First-principles data

With r²SCAN+rVV10, we obtain for an orthorhombic LaOS(201)/tetragonal Ga2AsP(100) [zincblende (110)] stack a work of separation (WoS) of 0.898 J/m2, a minimum atom–atom distance between film and substrate of 1.89 Å and an interface dipole Δ of -1.19 eV.
Calculations on cubic Mg3Al [Pm-3m, no. 221] with r2SCAN yield a bulk elastic modulus of 48 GPa.
Calculations on Pm-3m NdCd(111) on P-3m1 TiS2(0001) with r²SCAN+rVV10 yield a minimum atom–atom distance between film and substrate of 2.67 Å and an interface dipole Δ of -3.47 eV.
With r²SCAN+rVV10, we obtain for a hexagonal YSi2(10-10)/t-ZrO2(100) stack, lattice match 3 a minimum atom–atom distance between film and substrate of 1.69 Å and an interface dipole Δ of 2.06 eV.
In experiments on SrZnO2 (Pnma), the band gap is 3.95 eV (nanostructure, optical absorption edge). With HSE06, we obtain for orthorhombic SrZnO2 [Pnma, no. 62] a calculated Eg^dir of 3.85 eV.
With r²SCAN+rVV10, we obtain for Pm-3m Mg3NF3(100) on P63/mmc InSe(0001) a work of separation (WoS) of 0.295 J/m2, a minimum atom–atom distance between film and substrate of 3.17 Å and an interface dipole Δ of -0.326 eV.
Calculations on Fm-3m Ir(111) on Fm-3m Rb2PtCl6(111) with r²SCAN+rVV10 yield a minimum atom–atom distance between film and substrate of 2.49 Å and an interface dipole Δ of 0.838 eV.
With r²SCAN+rVV10 with HSE06 band edges, we obtain for rhombohedral Bi2Te2S(0001) deposited on HfO2(010) [Pbca] a hole barrier from the film into the substrate of 2.73 eV and an electron barrier from the substrate into the film of -3.05 eV.
Calculations on a TaN(10-10) [P-6m2]/monoclinic As2Te3(100) Schottky contact with r²SCAN+rVV10 with HSE06 band edges (remark: this method failed a lab check: a barrier's change between two metals on one substrate) yield an electron Schottky barrier of 0.576 eV and a hole Schottky barrier of 0.0887 eV.
With r²SCAN+rVV10, we obtain for a 3C-Ag(110)/β-BaB2O4(11-20) stack (remark: this method failed a lab check: work of separation) a work of separation (WoS) of 0.653 J/m2.
With HSE06, we obtain for monoclinic In3GaN4 [Cm, no. 8] (remark: or more) a minimum vertical separation between the two lowest conduction bands near the CBM (HSE06) of 3 eV.
With r²SCAN+rVV10, we obtain for a tetragonal FeNi(101)/hexagonal Mg(10-10) stack, lattice match 3 a work of separation (WoS) of 2.49 J/m2, a minimum atom–atom distance between film and substrate of 2.41 Å and a Φ(film) − Φ(substrate) of 1.16 eV.
Calculations on Fm-3m Pd(110) on Pmc21 ScAlN2(110) [wurtzite (10-10)] with r²SCAN+rVV10 yield a minimum atom–atom distance between film and substrate of 2.07 Å and an interface dipole Δ of 1.22 eV.
Calculations on a chalcopyrite CaGeN2(100)/monoclinic AlGa3N4(010) [wurtzite (11-20)] stack with r²SCAN+rVV10 yield a work of separation (WoS) of 1.93 J/m2, a minimum atom–atom distance between film and substrate of 1.81 Å and an interface dipole Δ of 0.0590 eV.
Calculations on P4/mbm Hf3Si2(110) on Pm-3m ScPd3(111) with r²SCAN+rVV10 yield a work of separation (WoS) of 4.03 J/m2, a minimum atom–atom distance between film and substrate of 2.28 Å and a Φ(film) − Φ(substrate) of -0.0371 eV.
With r2SCAN, we obtain for the NbB2/GaP(110) interface an interfacial energy of 1.19 J/m2.
Calculations on NiAl(110)/ML phosphorene with r²SCAN+rVV10 with HSE06 band edges (remark: this method failed a lab check: a barrier's change between two contacts, against spectra) yield an electron Schottky barrier of 0.445 eV and a hole Schottky barrier of 1.07 eV.
Calculations on an orthorhombic Cu2GeTe3(101)/hexagonal Ru(0001) stack with r²SCAN+rVV10 yield a work of separation (WoS) of 2.51 J/m2, a minimum atom–atom distance between film and substrate of 2.45 Å and a Φ(film) − Φ(substrate) of -0.593 eV.
With r²SCAN+rVV10 with HSE06 band edges, we obtain for Imma MgB7(010) on I-42d CuInS2(101) a hole barrier from the film into the substrate of -0.122 eV and an electron barrier from the substrate into the film of 0.843 eV.
Calculations on rhombohedral KPrO2(10-14) deposited on tetragonal CuGaS2(110) with r²SCAN+rVV10 with HSE06 band edges (remark: 4f levels left out) yield a hole barrier from the film into the substrate of -0.765 eV and an electron barrier from the substrate into the film of 2.08 eV.
With r²SCAN+rVV10, we obtain for a cubic YMg(110)/cubic pyrochlore Ca2Nb2O7(110) stack (remark: this method failed a lab check: work of separation) a work of separation (WoS) of 2.13 J/m2.
With r²SCAN+rVV10 with HSE06 band edges, we obtain for Fm-3m SnTe(110) on P2/c MgWO4(010) a hole barrier from the film into the substrate of 3.48 eV and an electron barrier from the substrate into the film of -1.08 eV.
With a dielectric-dependent hybrid+SOC, we obtain for the interface of Ba0.5Pb0.5Zr0.5Ti0.5O3 with BaTiO3 on BaTiO3(001) a hole barrier from the first layer into the second layer of 0.382 eV, a calculated band gap Eg of the first layer of 3.40 eV and a calculated band gap Eg of the second layer of 3.19 eV.
With r²SCAN+rVV10 with HSE06 band edges, we obtain for Al(110)/ML BiOBr (remark: this method failed a lab check: a barrier's change between two contacts, against spectra) an electron Schottky barrier of -0.515 eV and a hole Schottky barrier of 3.63 eV.